V-Mo-Al compound V4Mo3Al (P4/mmm, No. 123) | DFT-r2SCAN | mean atomic volume 14.3 Å3/atom
scandium iridium boride (ScIr2B2) (I4/mmm, No. 139) | DFT-r2SCAN | mean atomic volume 12.3 Å3/atom
Li2CaSiO4 (lithium calcium orthosilicate) (I-42m, No. 121) | r²SCAN+rVV10 | mean atomic volume 10.1 Å3/atom; vs experiment: volume 10.33 Å³/atom (diffraction)
barium copper arsenide (BaCu6As2) (P4/mmm, No. 123) | optB86b-vdW | mean atomic volume 16.8 Å3/atom
Nb-Pd-Pt compound Nb6PdPt (Pm-3, No. 200) | DFT-r2SCAN | mean atomic volume 17.3 Å3/atom
Pu-Tl compound PuTl7 (Fm-3m, No. 225) | DFT-r2SCAN | mean atomic volume 28.7 Å3/atom
normal spinel zinc iron oxide | DFT-HSE06 | mean atomic volume 10.8 Å3/atom; vs experiment: volume 10.74 Å³/atom (diffraction)
Zr6Os7Ga16 (I4mm) | DFT-r2SCAN | mean atomic volume 16.3 Å3/atom